Compound & Space group & Theory & Mean atomic volume [Å3/atom] & measured \\
\hline
cubic perovskite RbZnF3 & Pm-3m & PET-MAD-S 1.6 (machine-learned potential) & 13.8 & RbZnF3 (P63/mmc): volume 14.50 Å³/atom (diffraction) \\